Computed values

Formula, Space group, System, Theory, Volume per atom [A^3/atom], experimental value
BaZnBiBr, #166, -, PET-OMAD-S (machine-learned potential), 33, -
ZrMo2O8, C2/c, -2.4% uniaxial strain along [010], PBEsol, 13, unstrained ZrMo2O8 (C2/c): volume = 13.00 Å³/atom (diffraction)
SnCd5Se5Te, P3m1, -, PBEsol, 24, -
HfZrIr2As2, P-4m2, -, r²SCAN, 19, -